Formula	Symmetry	System	Functional	Remark	Result	measured
orthorhombic Ti<sub>3</sub>MoCo<sub>2</sub>Si<sub>3</sub>	Amm2	manganese-on-titanium substitution (Mn<sub>Ti</sub>) (site 2 of 2), 1 in 12	r2SCAN	-	density of states within about 0.4 eV of the Fermi level 0.554 states/eV per atom; spin polarisation near the Fermi level 5.67 %; largest spin moment on one atom 3.371 μB	-
tetragonal SrPtAgGa<sub>2</sub>	P4/nmm	(1 0 0) surface, 8.8 Å film	r2SCAN+SOC	doubtful	density of states within about 0.2 eV of the Fermi level 0.517 states/eV per atom	-
orthorhombic Sc<sub>5</sub>ZrRh<sub>6</sub>	Cmmm	-	PBEsol	-	bulk modulus 156 GPa	-
GaCl	C2/m	sheet, 3 layers	HSE06+D3	-	calculated smallest direct gap 1.475 eV; hole mass (harmonic mean over directions) 0.141 m_e	-
RuNiGaAl	Pmmm	-	LDA	-	density of states within about 0.4 eV of the Fermi level 0.336 states/eV per atom	-
PdAu3In3Sn3	P3m1	(11-20) surface, 4.4 Å film	r2SCAN	-	mean distance to the nearest neighbour 2.732 Å; distance between the film's outermost nuclei 2.856 Å; shortest distance between two atoms 2.636 Å	-
tetragonal TiCo<sub>4</sub>Al<sub>5</sub>	P4/mmm	palladium-on-cobalt substitution (Pd<sub>Co</sub>) (site 2 of 2), 1 in 16	r2SCAN	-	density of states within about 0.4 eV of the Fermi level 0.514 states/eV per atom	-
MoCuAl2	P4/mmm	neutral Cu vacancy, 32-atom cell	PBEsol	doubtful	net spin moment of the cell 1.284 μB	-
rhombohedral Cd<sub>2</sub>HfTiO<sub>6</sub>	R3	-	HSE06	-	onset of strong absorption (10 per μm) 5.128 eV; reflectance at 589 nm 11.68 %; refractive index at 589 nm 2.038; extinction coefficient at 589 nm 0.000; refractive index at 193 nm 2.161; extinction coefficient at 193 nm 0.812	-
monoclinic Sr<sub>5</sub>AgO<sub>6</sub>	C2/m	neutral interstitial strontium (Sr<sub>i</sub>), 36-atom cell, from the pure elements	HSE06	doubtful: it includes the strain energy of another functional's geometry	formation energy -4.00 eV	-
trigonal ZnC	P-3m1	neutral carbon vacancy (V<sub>C</sub>), 36-atom cell	rVV10	doubtful	density of states within about 0.4 eV of the Fermi level 0.221 states/eV per atom	-
orthorhombic Ga<sub>2</sub>AlAs<sub>3</sub>	C222<sub>1</sub>	silicon-on-gallium substitution (Si<sub>Ga</sub>) (site 1 of 2), 1 in 8	r2SCAN+SOC	doubtful	substitution energy 1.72 eV	-
rhombohedral YZr<sub>2</sub>Cu<sub>9</sub>	R-3m	neutral antisite yttrium on the zirconium sublattice (Y<sub>Zr</sub>), 36-atom cell, from the pure elements	r2SCAN	-	formation energy -0.02 eV	-
orthorhombic Rb<sub>4</sub>Au<sub>2</sub>SbBi	Amm2	neutral antimony vacancy (V<sub>Sb</sub>), 32-atom cell	HSE06	doubtful: the moment doesn't fit the electron count, so bands are partly filled on this k-mesh	calculated widest gap near the Fermi level 0.776 eV; calculated gap between filled and empty levels 0.000 eV; net spin moment of the cell 0.750 μB; largest spin moment on one atom 0.026 μB	-
tetragonal Mn<sub>2</sub>Ga<sub>5</sub>	P4/mbm	copper-on-manganese substitution (Cu<sub>Mn</sub>), 1 in 12	r2SCAN	-	density of states within about 0.4 eV of the Fermi level 0.395 states/eV per atom; spin polarisation near the Fermi level 2.68 %; net spin moment of the cell 28.81 μB; largest spin moment on one atom 3.196 μB	-
MnCaCl4	P2/m	2D form, 2-layer-thick film	BEEF-vdW	-	largest spin moment on one atom 4.493 μB	-
Ni<sub>2</sub>PtF<sub>8</sub>	-	(001) surface slab, about 8 Å thick (on the ordered crystal's own axes)	AM05	not the ground state	electron affinity 6.37 eV	-
tetragonal Ag<sub>2</sub>GaAlSe<sub>4</sub>	I-4	neutral aluminum vacancy (V<sub>Al</sub>), 32-atom cell, from the pure elements	LDA	doubtful: it includes the strain energy of another functional's geometry	formation energy 4.39 eV	-
monoclinic Ta<sub>3</sub>Mo<sub>8</sub>	C2/m	(1 0 0) surface, 11.3 Å film	r2SCAN	-	surface energy 3.66 J/m²	-
YAu	P21/m	-	PBEsol	-	volume 23.0 Å³ per atom	YAu (Pm-3m): volume = 22.54 Å³/atom (diffraction)
La2InGe	Amm2	(110) surface, 9.4 Å film	LDA	doubtful: it includes the strain energy of another functional's geometry	surface energy 0.95 J/m²	-
hexagonal TaSe<sub>2</sub>	P-6m2	-	mBEEF	-	density of states within about 0.4 eV of the Fermi level 0.642 states/eV per atom	-
monoclinic Y<sub>2</sub>Sc<sub>3</sub>GaN<sub>6</sub>	C2/m	neutral scandium vacancy (V<sub>Sc</sub>) (site 1 of 2), 36-atom cell	PBEsol	doubtful: it relaxed to a cell whose proportions differ from the given one's by over 8%	net spin moment of the cell 0.427 μB; largest spin moment on one atom 0.057 μB	-
Sc3IrO	Cmcm	Se substituting for O, 1 in 6	r2SCAN	-	density of states within about 0.4 eV of the Fermi level 0.660 states/eV per atom	-